DFT results

Calculations on hole carriers in tetragonal PtO (space group P4₂/mmc, #131) with HSE06 with spin–orbit coupling yield an absolute Seebeck coefficient S(T = 600 K) at doping level N = 1e+18 cm⁻³ of 525 μV/K, an absolute Seebeck coefficient S(T = 600 K) at doping level N = 1e+19 cm⁻³ of 332 μV/K, an absolute Seebeck coefficient S(T = 600 K) at doping level N = 1e+20 cm⁻³ of 177 μV/K and an absolute Seebeck coefficient S(T = 600 K) at doping level N = 1e+21 cm⁻³ of 111 μV/K.
Calculations on monoclinic BiMnO₃ (space group C2/c, #15) with HSE06, corrected for spin-orbit coupling yield a calculated energy gap of 2.12 eV. Experiment gives it a band gap of 0.9 eV (monoclinic distorted perovskite, powder, soft X-ray emission and absorption).
Calculations on orthorhombic CsOsTaO₆ (space group Imma, #74) with r²SCAN yield a TC of 65 K.
Calculations on orthorhombic SrSnOTe (space group Pnma, #62) with r2SCAN+rVV10 and r2SCAN yield a polaron-renormalised hole mass of 0.95 m₀.
Calculations on orthorhombic Rb₄U₃S₁₀ (space group Cmmm, #65) with r2SCAN+rVV10 yield a net magnetic moment μ of 0.06 Bohr magnetons per atom.
Calculations on monoclinic C₁₅H₁₈Br₃ClO₃ (space group C2, #5) with r2SCAN+rVV10 yield an avg. Bader charge (C) of 0.22 e and an avg. Bader charge (H) of 0.04 e.
With r2SCAN+rVV10 with HSE06 band edges, we obtain for rhombohedral germanium telluride (112̄0) contacted by Ta₂Ni(110) (remark: this method failed a lab check: a barrier's change between two metals on one substrate) a p-type Schottky barrier height of -0.19 eV.
With r²SCAN, we obtain for rhombohedral Cu₆MgS₆ (space group R3̄m, #166) an electric field gradient asymmetry η at the magnesium nucleus of 0.00.
With r2SCAN with HSE06 band edges, we obtain for Nb(W) in monoclinic V₂WO₈ (space group Cm, #8) (at the defect's most favorable μ limit) a formation energy with the Fermi level at midgap of 1.41 eV.
Calculations on hexagonal SrHg₂ (space group P6/mmm, #191) with r²SCAN yield a daylight transmission at 10 nm thickness of 48 %.
Calculations on InGaO₃(0001) on silicon(111) with r2SCAN+rVV10 yield a work of separation of 2.06 J/m2 and an interfacial dipole shift of -0.14 eV.
With r²SCAN, we obtain for the 193Ir Mössbauer spectrum of orthorhombic Ti₆RhIr (space group Cmmm, #65) an iridium quadrupole splitting Δ of 4.01 mm/s, a zz component of the Ir electric-field-gradient tensor in its principal axis system of 26.0 ×10²¹ V/m² and an electric field gradient asymmetry η at the iridium nucleus of 0.02.
With r²SCAN, we obtain for BiCuO2 (space group Immm) a polaron-renormalised hole mass of 3.2 m₀.
With r2SCAN with spin–orbit coupling, we obtain for rhombohedral NiMnS₃ (space group R3̄, #148) a MAE per unit volume of 0.020 MJ/m³ and a MCA energy of 0.0049 meV per magnetic atom.
With r2SCAN with spin–orbit coupling, we obtain for orthorhombic CuZrVS₄ (space group Imma, #74) a Zr orbital moment for magnetization along the b axis of -0.002 μ_B and an orbital magnetic moment of zirconium with spins along c of -0.002 μ_B.
Calculations on tetragonal LaCeCu₂O₂S₂ (space group P4mm, #99) with r²SCAN yield a number of electrons in occupied 5d states per La atom of 1.3, a La 5d-band center vs. VBM (occupied states) of -5.22 eV, a number of electrons in occupied 4f states per La atom of 0.2, a La 4f-band center vs. VBM (occupied states) of -4.21 eV, a number of electrons in occupied 5d states per Ce atom of 1.3 and a Ce 5d-band center vs. VBM (occupied states) of -5.22 eV.
With r2SCAN with HSE06 band edges, we obtain for Y(La) in cubic La₃YO₆ (space group Ia3̄, #206) an ε(+2/+1) − Ev of 0.34 eV and an Ec − ε(+2/+1) of 4.18 eV.
With r²SCAN, we obtain for a neutral Sc vacancy in Cu2Sc2O5 (space group Pna21) (site 4a at 0.21 0.28 0.39, Sc-rich) (remark: ends as Cu on Sc's site, 4.5 Å from a vacancy of Cu) an E_form of 10.64 eV.
Calculations on orthorhombic Mn₃Fe (space group Cmmm, #65) with r2SCAN with spin–orbit coupling yield a MAE per unit volume of 0.38 MJ/m³.
With r²SCAN, we obtain for orthorhombic YNi₄Rh (space group Cmmm, #65) a spin-wave exchange stiffness D of 328 meV Å² and an exchange stiffness constant of 3.4 pJ/m.
Calculations on V2Co3Pt4 (space group C2/m) with r2SCAN with spin–orbit coupling yield a V orbital moment for magnetization along [0.37 0 1] of -0.012 μ_B.
Calculations on hexagonal Ta₂VMn₃ (space group P6₃/mmc, #194) with r2SCAN with spin–orbit coupling yield an orbital magnetic moment of vanadium with spins along c of -0.074 μ_B, an orbital magnetic moment of manganese with spins along c of -0.007 μ_B, an orbital contribution to the Ta magnetic moment with spins oriented along the a axis of -0.001 μ_B, an orbital contribution to the V magnetic moment with spins oriented along the a axis of -0.039 μ_B and an orbital contribution to the Mn magnetic moment with spins oriented along the a axis of -0.011 μ_B.
With r²SCAN, we obtain for orthorhombic Ba₂Zn (space group Cmc2₁, #36) a zz component of the Zn electric-field-gradient tensor in its principal axis system of -2.38 ×10²¹ V/m², an electric field gradient asymmetry η at the zinc nucleus of 0.88, a modulus of the zinc nuclear quadrupole coupling e²Qq/h of 7.01 MHz and a highest nuclear quadrupole resonance frequency of zinc of 1.89 MHz.
With r²SCAN, we obtain for YPt2Si (space group Cmcm) a zz component of the Pt electric-field-gradient tensor in its principal axis system of -14.0 ×10²¹ V/m², an electric field gradient asymmetry η at the platinum nucleus of 0.98, a zz component of the Si electric-field-gradient tensor in its principal axis system of -1.22 ×10²¹ V/m² and an electric field gradient asymmetry η at the silicon nucleus of 0.74.
With revPBE+D3, we obtain for cubic LiI (space group Fm3̄m, #225) (remark: without LO-TO splitting) a highest optical phonon frequency at Γ of 188 cm⁻¹. Experiment gives LiI (Fm-3m) a highest zone-centre phonon of 144 cm⁻¹ (film, far-infrared transmission).
With r2SCAN+U, we obtain for triclinic Mn₃AlO₆ (space group P1̄, #2) an avg. Bader charge (Mn) of 1.81 e, an avg. Bader charge (Al) of 2.56 e and an avg. Bader charge (O) of -1.33 e.
With r2SCAN+rVV10, we obtain for P63mc CdS(11-20) on P3121 GeO2(10-11) a work of separation of 0.38 J/m2 and an interfacial dipole shift of -0.42 eV.
With HSE06 with spin–orbit coupling, we obtain for hole carriers in orthorhombic Rb₂Pd₃S₄ (space group Fmmm, #69) a maximum S²σ/τ at 300 K of 12 ×10¹⁰ W/(m K² s), a maximum S²σ/τ at 600 K of 16 ×10¹⁰ W/(m K² s) and a maximum S²σ/τ at 900 K of 15 ×10¹⁰ W/(m K² s).
Calculations on Cr(110) on MoN(10−11) (δ-MoN structure) with r2SCAN+rVV10 (remark: this method failed its lab check) yield a contact angle of 70 deg.
Calculations on orthorhombic Rb₂As₃ (space group Fmmm, #69) with r2SCAN+rVV10 shifted to the HSE06 gap yield an α_dir(589 nm) of 38 per μm.
Calculations on the 237Np Mössbauer spectrum of tetragonal Rb₂NpS₂Cl₂ (space group I4/mmm, #139) with r2SCAN+rVV10 yield an isomeric shift of Np referred to NpAl₂ of -4 mm/s.
With r²SCAN, we obtain for monoclinic PdAuSe₄ (space group P2/m, #10) a zz component of the Au electric-field-gradient tensor in its principal axis system of 26.9 ×10²¹ V/m², an electric field gradient asymmetry η at the gold nucleus of 0.35, a modulus of the gold nuclear quadrupole coupling e²Qq/h of 355 MHz and a highest nuclear quadrupole resonance frequency of gold of 181 MHz.